double perovskite Sr2ZnMoO6 (space group I4/m); r2SCAN, under hydrostatic pressure; bulk modulus from hydrostatic compression: 148.9 GPa
Mn3Co4Al (space group I4/mmm), (101) surface plane; DFT-r2SCAN; surface energy per unit area: 2.6 J/m2
Sb2OSe2 (space group C2/m), scheme: MBD-FI, parts: layers; HSE06+MBD-FI (on r2SCAN+rVV10's structures); exfoliation energy E_exf from HSE06 with the MBD-FI dispersion correction: 19.9 meV/Å²
spinel cadmium aluminate; DFT-r2SCAN; bulk modulus B: 196 GPa
trirutile nickel tantalate; DFT-HSE06; maximum magnetic moment on an individual atom: 1.73 μB; magnetization: 0.00 T; E(lowest non-FM order) − E(FM): -3 meV per magnetic atom; vs experimental value: ordered moment 1.93 μB (tri-rutile, for Ni, 2 K, neutron powder diffraction)
FeSiB (space group Cmcm); DFT-r2SCAN; ΔH_f: 0.1 eV atom⁻¹
half-Heusler TiPtSn (space group F-43m); DFT-HSE06; computed minimum direct energy gap: 2.18 eV; computed E_g (with SOC): 1.25 eV
Zn3MnS4 (space group P-4m2); DFT-HSE06; computed energy gap: 3.5 eV
Cu11Mn13O32 (space group R3); r2SCAN+U; magnetic moment per atom: 0.5 μB per atom
In2V2O7 (space group Cm), start: HSE06; DFT (HSE06); energy gap E_g of the HSE06 starting point for one-shot GW: 2.23 eV
Cs2WSe4 (space group Pnma); r2SCAN+rVV10; ρ: 5.03 g/cc; energy relative to competing phases: -96 meV atom⁻¹; cohesive energy of the solid: 4.01 eV atom⁻¹
Hf7SiO16 (space group P1), (101) surface plane; DFT-r2SCAN; surface energy per unit area: 1.3 J/m2
Ba8Sb4H2O (space group I4/mmm); DFT-r2SCAN; G: 22 GPa; Young's modulus: 54 GPa
double perovskite Ba2InSbO6; r2SCANh; ΔH_f: -2.4 eV atom⁻¹
Y2Co2Al (space group Immm); r2SCAN+DMFT at 600 K with a fixed double counting; magnetic-ion character at the poorer band edge in DMFT, set to 0 if gapless or if a wide band determines the gap: 0.00 %
RbAlSiO4 (space group Pna2_1); DFT-r2SCAN; bulk modulus B: 49 GPa
YFe8Ga4 (space group I4/mmm); DFT-r2SCAN; bulk modulus B: 119 GPa
ZrB (space group R-3m); DFT-PBEsol; magnetic moment per atom: 0.0 μB per atom
Mn2Co21B6 (space group Fm-3m); r2SCAN+DMFT at 600 K with a fixed double counting, paramagnetic; computed paramagnetic-phase band gap from dynamical mean-field theory: 0.0 eV; largest equal-time local moment along one axis in DMFT: 3.53 μB; max. long-lived local moment m_z (DMFT, PM phase): 3.29 μB
Cd3Se2S (space group Cc), (13-3) surface plane; r2SCAN+rVV10; surface energy per unit area: 0.5 J/m2
Sc5O6 (space group C2/m); DFT-r2SCAN; bulk modulus B: 166 GPa
Zr3Cu3C (space group Fd-3m); DFT-r2SCAN; G: 74 GPa; Young's modulus: 192 GPa
magnesium metagermanate ilmenite; AFQMC on the volume (with the RPA's size correction); AFQMC equilibrium volume: 9.71 A^3/atom; volume correction ΔV/V from AFQMC: 0.1 %; B_0 (AFQMC): 188.7 GPa; vs experimental value: volume 9.67 Å³/atom (diffraction), bulk modulus 195 GPa (ilmenite, powder, isothermal, diamond anvil cell XRD)
cubic thallium(III) oxide; DFT-r2SCAN; magnetic moment per atom: 0.0 μB per atom
Sr3BiN (space group Pm-3m); r2SCAN, under hydrostatic pressure; bulk modulus from hydrostatic compression: 48 GPa
CoSeS (space group P2_13); DFT-r2SCAN; computed energy gap: 0.0 eV
TiRuAs (space group Ima2); the RPA on formation and cohesion (on r2SCAN's orbitals) (remark: from hcp Ti and grey As); formation energy E_f at the RPA level: -0.76 eV atom⁻¹
ZrNiPb half-Heusler; the relaxation of a second structure type (r2SCAN); DFT bandgap change ΔE_g on going to the ZrBeSi-type phase: -0.46 eV; volume difference of the ZrBeSi-type polymorph relative to the original structure: -6.5 %
TlLa3O6 (space group Cmc2_1); DFT-r2SCAN; ρ: 7.15 g/cc; energy relative to competing phases: -3 meV atom⁻¹; cohesive energy of the solid: 6.07 eV atom⁻¹
AgPt2Se3 (space group P-3m1); DFT-HSE06; computed energy gap: 0.6 eV
PbTi2O6 (space group C2/m), (001) surface plane; DFT-r2SCAN; surface energy per unit area: 1.0 J/m2
RuAl2 (space group Fddd); DFT-HSE06; computed minimum direct energy gap: 1.71 eV